First-principles data

Compound	Symmetry	Case	Theory	Result	lab value
CsCl-type LiAg	-	+2% uniaxial strain parallel to [110]	PET-OMat-S (machine-learned potential)	volume 16.2 Å³/atom	unstrained LiAg (Pm-3m): volume = 15.90 Å³/atom (diffraction)
HfSnSe₄	-	atomically thin sheet, in-plane strain: -0.5%, biaxial	HSEsol	work function 6.21 eV	-
ZnSn5O6	Cm	-	PBE	formation energy -1.25 eV/atom	-
ordered KCl₀.₅Br₀.₅	R-3m	-	HSE06@PBE	calculated smallest direct gap 5.814 eV	-
ordered Sb₂S₁.₅Te₁.₅	C2/m	-	MACE-MPA-0+D3(BJ) (machine-learned potential)	volume 28.6 Å³/atom	-
C14 TiMn₂	-	uniaxial strain ∥ [1-100]: +3%, transverse dimensions constant	PET-OMAD-S (machine-learned potential)	energy relative to the unstrained cell 8.823 meV/atom; uniaxial stress, positive in tension 7.548 GPa	-
ordered GaSb₀.₇₅P₀.₂₅	P-43m	-	PBE	density of states within about 0.2 eV of the Fermi level 0.022 states/eV per atom	-
ordered In₀.₅Al₀.₅Sb	P3m1	+1% uniaxial strain parallel to [11-20]	GW (G₀W₀@PBE)	calculated band gap 0.86 eV	-
ordered InSb₀.₅P₀.₅	P4mm	-	r2SCAN+rVV10	mean Fermi velocity 4.820 10⁵ m/s	-
perovskite-type YRh3B	Pm-3m	-	LDA	volume 14.0 Å³/atom	volume = 14.44 Å³/atom (diffraction)
L12 AuAg3	Pm-3m	-	PET-OMat-S (machine-learned potential)	energy relative to the R-3m structure -28.17 meV/atom	-
PtPdAu₆	P4/mmm	(001) biaxial strain, ε = -1.2%	EAM (force field)	volume 16.3 Å³/atom	-
ordered Mg₀.₅Zn₀.₅O	P3m1	-0.75% uniaxial strain parallel to [11-20]	PET-OMAD-S (machine-learned potential)	energy relative to the unstrained cell 0.238 meV/atom; uniaxial stress, positive in tension -0.880 GPa	-
Sc₃YB₂N₆	Cm	(100) biaxial strain, ε = -2%	PBEsol	calculated band gap 1.95 eV	-
ordered In₀.₅Ga₀.₅As₀.₅Sb₀.₅	P3m1	(0001) biaxial strain, ε = -2.4%	PBE	strain normal to the (0001) plane 1.182 %	-
PbGe3O8	Immm	-	PBEsol	density 7.229 g/cm³; mean distance to the nearest neighbour 1.919 Å; lattice constant a 6.044 Å; lattice constant b 6.409 Å; lattice constant c 6.559 Å; mean distance from the Ge site to its first shell of neighbours 1.914 Å	-